According to HSEsol, SnTiBa2O6 (Fm-3m) has a computed least direct gap of 4.85 eV, a computed band gap with spin-orbit coupling of 4.79 eV, a density of 6.89 g/cm³ and an energy above competing phases of -3 meV/atom. According to DFT (r2SCAN), cubic Laves phase Pt2Eu has a net moment of 2.34 μB/atom. As measured, Pt2Eu (Fd-3m) has a net moment of 2.33 μB/atom (by magnetisation measurements, on a single crystal).